Calculated properties

formula & space group & observed & method & Debye temperature (elastic) [K] \\
\hline
Ti2MoPd & P4/mmm & - & DFT-PBEsol & 343.2 \\
Cd3BeS2Se2 & R3m & - & DFT-PBEsol & 226.4 \\
ordered Mg$_{0.5}$Cd$_{0.5}$Se$_{0.5}$Te$_{0.5}$ & R3m & - & DFT-PBEsol & 184.6 \\
Zn5S2Se2Te & Imm2 & - & DFT-PBEsol & 285.0 \\
Sc-In-Ga-Al compound ScInGaAl & Pmmm & - & DFT-PBEsol & 342.1 \\
Ga4PAs3 & I-42m & - & DFT-PBEsol & 354.0 \\
ZrIrGe & P-6m2 & ZrIrGe (Pnma): Debye temperature 374 K (polycrystal, calorimetric, T^3 term of low-temperature specific heat) & DFT-PBEsol & 359.9 \\
AgCl$_6$GeTl & P312 & - & DFT-HSE06 & 118.3 \\
copper chromium gallium oxide (Cu$_2$CrGaO$_4$) & C2/m & - & DFT-r2SCAN & 492.4 \\
In$_4$P$_4$SZn & R3m & - & DFT-PBEsol & 297.8 \\
ordered Mg$_{0.2}$Cd$_{0.4}$Zn$_{0.4}$Se & R3m & - & DFT-PBEsol & 216.8 \\
ordered In$_{0.75}$Al$_{0.25}$P$_{0.5}$Sb$_{0.5}$ & Cm & - & DFT-PBEsol & 256.3 \\
lanthanum rhodium hydride (LaRhH$_6$) & R-3m & - & DFT (LDA) & 467.4 \\
RaPtBr6 & R-3m & - & DFT-HSE06 & 99.55 \\
rubidium gold bromide (Rb$_2$AuBr) & P4/mmm & - & BEEF-vdW & 121.6 \\
Hf-Ag compound HfAg$_2$ & P6/mmm & - & DFT-HSE06 & 241.8 \\
niobium titanium carbide (NbTi$_3$C$_4$) & Pmmm & - & DFT-PBEsol & 901.0 \\
CaIn2O4 & Cmcm & - & DFT-PBEsol & 462.3 \\
LiS$_2$Sb & Pnma & - & HSE06+D3(BJ) & 245.6 \\
sodium hafnium oxide (Na$_2$Hf$_2$O$_5$) & C2/m & - & DFT-PBEsol & 262.1 \\
Cd$_3$Mg$_3$Se$_2$Te$_4$ & P3m1 & - & DFT-PBEsol & 177.0 \\
sodium manganese tin iodide (Na$_2$MnSnI$_6$) & R3 & - & DFT-PBEsol & 133.4 \\
strontium iridium copper nitride (Sr$_2$IrCuN$_2$) & Pmmm & - & DFT-PBEsol & 339.6 \\
BCuSe$_2$ & C2/m & - & DFT-PBEsol & 241.4 \\
CuGa$_3$P$_2$Se$_2$ & P-4m2 & - & DFT-PBEsol & 341.3 \\
rammelsbergite (As$_2$Ni) & - & - & DFT-r2SCAN & 397.7 \\
orthorhombic Ga2Se3 & Imm2 & - & DFT-PBEsol & 225.6 \\
V-Pd-Ag compound VPd$_2$Ag & P4/mmm & - & DFT-PBEsol & 344.9 \\
copper aluminum oxide (CuAlO$_2$) & Pna2$_1$ & - & DFT-r2SCAN & 464.6 \\
HKO$_2$Se & P2$_1$/m & - & DFT-r2SCAN & 228.1 \\
AsCaLaSe & R3m & - & DFT-PBEsol & 288.7 \\
BHfSTi & R3m & - & DFT-PBEsol & 517.8 \\